formula  space group  system  functional  remark  ionization potential [eV]  measured
rhombohedral ZnMgO2(10-10) surface  R-3m, #166  5.3 Å thick  HSE06@PBE  -  6.3  -
monoclinic GeSiN2O(010) surface  Cm, #8  9.0 Å thick  DFT-PBE  -  6.6  -
trigonal AlIn2PSb2(11-20) surface  P3m1, #156  4.4 Å thick  DFT (LDA)  -  5.3  -
monoclinic BiSbTe3  P2/m, #10  2D form, 2-layer  PBE+D3  -  4.2  -
SiGe5As3P3  -  2D form  DFT-PBE  -  5.5  -
orthorhombic PdPtTi2Si2(100) surface  Pmn21, #31  3.8 Å thick  DFT-PBEsol  -  4.4  -
orthorhombic Si3C2Ge(100) surface  Imm2, #44  6.4 Å thick  DFT-PBE  -  5.0  -
SrF2  -  (110) thin film, ~8 Å thick, outermost Sr replaced by Ca  optB88-vdW  -  7.1  -
MoSTe  -  neutral Te vacancy in a sheet, supercell of 36 atoms  DFT-PBE  doubtful  4.4  -
rhombohedral GeTe(11-20) surface  -  4.2 Å thick  DFT-PBEsol  -  4.6  -
beta-GaSe  P63/mmc  sheet, 1 layer  DFT (LDA)  -  6.1  GaSe (phase not stated): ionisation energy 5.4 eV
orthorhombic CdCaS2O8(010) surface  Amm2, #38  3.5 Å thick  vdW-DF2  -  7.5  -
tetragonal Pb3STe2(100) surface  I4/mmm, #139  11.1 Å thick  r²SCANh  doubtful: the step to a band edge, which was taken from another method's bands, may not hold here  4.7  -
tetragonal Zn5S2Se2Te(100) surface  I-4m2, #119  8.1 Å thick  DFT-HSE06  -  5.8  -
CuPt-ordered GaInSb2(11-20) surface  -  4.5 Å thick  DFT-PBEsol  -  4.8  -
tetragonal GeSiC2(110) surface  I-42d, #122  9.5 Å slab, dangling bonds saturated with H  HSE06@PBE  -  5.4  -
Ga2TeSe  Cm  sheet, 1 layer  PBE+D3(BJ)  doubtful  5.0  -
NaHS  P21/m  (110) surface, 8.7 Å film  r²SCAN+D4  -  5.3  -
trigonal Zn2SSe(11-20) surface  P3m1, #156  3.9 Å thick  HSE06@PBE  -  6.9  -
orthorhombic GaIn2N3(100) surface  Cmc21, #36  15.6 Å thick  DFT (LDA)  -  5.5  -
diamond cubic Si(111) surface  -  15.8 Å slab, dangling bonds saturated with H  DFT-PBE  -  4.8  -
monoclinic ZrS2(001) surface  P21/c, #14  9.3 Å thick  DFT-PBEsol  -  5.4  ZrS2 (P-3m1): ionisation energy 6.9 eV (single crystal, (001) face, photoemission threshold)
orthorhombic Ag2GeO3(100) surface  Pmmn, #59  6.1 Å thick  DFT-PBEsol  -  5.4  -
beta-Sn3N4  P63/m  (0001) surface, 6.9 Å film  LAK  -  6.1  Sn3N4 (Fd-3m): ionisation energy 5.9 eV (film)